Computed values

Fe3MnPtNi [P4mm] (-2.25% biaxial strain in the (001) plane) was studied in GGA-PBEsol (remark: doubtful), where its density of states within about 0.2 eV of the Fermi energy equals 0.880 states/eV per atom, its spin polarisation near the Fermi level equals 2.73 %, its largest single-site spin moment (m_max) equals 2.578 μB, its elastic strain energy equals 15.03 meV atom⁻¹ and its average in-plane normal stress (+ tensile, − compressive) equals -9.448 GPa.

InAuS3 [Cc] ((001) biaxial strain, ε = +1.5%) was studied in HSE06@PBE, where its calculated energy gap equals 2.00 eV.

Experimentally, Na (Im-3m) has a plasma energy of 5.91 eV (from optical plasma edge, core polarisation neglected). Within PW91, elemental sodium (Na) [Im-3m] is found to have a density of states within about 0.2 eV of the Fermi energy of 0.434 states/eV per atom, a ⟨v_F⟩ of 11.34 10⁵ m/s, a Drude ħω_p (rms average over x, y and z) of 6.173 eV and a ρ × λ (directional average) of 14.07 10⁻¹⁶ Ω m².

A sheet of GeBi2Te4 (biaxial in-plane strain ε = +2%) was studied in GGA-PBE, where its elastic strain energy equals 5.096 meV atom⁻¹ and its average in-plane stress (tensile positive) equals 1.838 N/m.

As measured, BN (phase not stated) has a Young's modulus of 85.5 GPa (ceramic, 298 K, parallel to grain). As measured, BN (zincblende, F-43m) has a shear modulus of 410 GPa (ceramic, resonance ultrasound spectroscopy with micromechanics correction). wurtzite boron nitride was studied in DFT-LDA, where its G_VRH equals 411.2 GPa, its Young's modulus E in the Hill approximation equals 923.6 GPa, its stiffness matrix element C11 equals 1005 GPa, its stiffness matrix element C12 equals 150.5 GPa and its stiffness matrix element C13 equals 64.32 GPa.

Within GGA-PBE, a sheet of GaAsP2 (uniaxial Δa/a_0 = +1.5%, with a the shortest lattice vector) is found to have an in-plane transverse strain of -0.337 %.

Within GGA-PBE, Cd2CrO4 [I4/mmm] (at a pressure of 15 GPa) is found to have an a-axis length of 3.593 Å, a c-axis lattice parameter of 11.92 Å, a mass density of 7.351 g/cm3, an average distance from each atom to its closest neighbor of 1.952 Å, a shortest Cr–X distance (X in the first shell) of 1.797 Å and a maximum distance from Cr to its first-shell neighbors of 1.967 Å.

Within EAM (force field), Fe4Co3Ni [Im-3m] is found to have a frequency of the lowest Γ-point optical mode (negative values denote imaginary frequencies) of 75.04 1/cm.

Within GGA-PBEsol, Ni5Ge3 [C2/c] ((100) biaxial strain, ε = -2%) is found to have a maximum distance from Ge to its first-shell neighbors of 2.628 Å and a lattice strain perpendicular to the (100) planes of 2.069 %.

Within GGA-PBEsol, Ta3CN2 [Amm2] (+2.4% strain along the [100] axis, no transverse cell relaxation) is found to have an elastic strain energy of 13.46 meV atom⁻¹ and a uniaxial stress σ (positive in tension) of 15.49 GPa.

ordered Ga0.25Al0.75N [P3m1] was studied in GGA-PBE (remark: without LO-TO splitting), where its ω_max(Γ) equals 794 1/cm.

Within r2SCAN+rVV10, ScSbSe2Te [R3m] (remark: without LO-TO splitting) is found to have an ω_max(Γ) of 260 1/cm.